Computed values

Formula  Space group  measured  Method  Remark  Theoretical bandgap [eV]
Cs3MoF8  I-42m  -  HSE06  -  3.7
hexagonal Mg$_{2}$Ni$_{12}$Si$_{7}$  #174  -  HSE06  -  0.0
orthorhombic Ru$_{2}$SnP  #59  -  HSE06  -  0.0
monoclinic Au$_{5}$In$_{2}$  #12  -  r2SCAN  -  0.0
cubic Bi$_{4}$Si$_{3}$O$_{12}$  #220  optical gap = 4.35 eV (single crystal, transmission cut-off wavelength)  GW (G0W0 from r²SCAN)  -  6.2
monoclinic NdSmBr$_{5}$  #11  -  HSE06  4f levels left out  0.9
hexagonal CaCuAs  #187  -  r2SCAN  -  0.0
rhombohedral Y$_{9}$Al$_{5}$S$_{21}$  #146  -  HSE06  -  3.4
FeGaO3  P1  FeGaO3 (Pna21): band gap = 2.7 eV (approximate value, photocatalyst powder)  HSE06  -  3.6
monoclinic Nb$_{4}$CTe$_{5}$  #12  -  HSE06  -  0.0
monoclinic LiP  #14  -  HSE06  -  1.5
Tl2YNpCl8  P2/m  -  HSE06  -  3.3